Calculated properties

crystal, space group, theory, result, observed
LaRhGe3, I4mm, r2SCAN, λep 0.37; proportion of the total e-ph coupling strength λ carried by the three lowest-lying branches 24 %; superconducting Tc 0.14 K; anisotropic superconducting transition temperature 0.17 K; McMillan Tc 0.17 K; Allen-Dynes superconducting critical temperature 0.17 K, "electron–phonon coupling constant = 0.34 (body-centred tetragonal, non-centrosymmetric, single crystal, by McMillan's formula, specific heat with McMillan inversion), superconducting temperature = 0.39 K (by heat capacity, on a single crystal)"
Sc3CuO (scandium copper oxide), "Cmcm, No. 63", r2SCAN, λep 0.51; proportion of the total e-ph coupling strength λ carried by the three lowest-lying branches 23 %; superconducting Tc 1.6 K; anisotropic superconducting transition temperature 1.9 K; McMillan Tc 1.9 K; Allen-Dynes superconducting critical temperature 1.9 K, -
B2 ScRu, "Pm-3m, No. 221", r2SCAN, λep 0.36; proportion of the total e-ph coupling strength λ carried by the three lowest-lying branches 68 %; superconducting Tc 0.15 K; anisotropic superconducting transition temperature 0.24 K; McMillan Tc 0.17 K; Allen-Dynes superconducting critical temperature 0.17 K, -
CoNi2, Immm, PBEsol, EPC constant λ for minority-spin electrons 0.29; electron–phonon transport coupling constant λtr for minority-spin carriers 0.34, -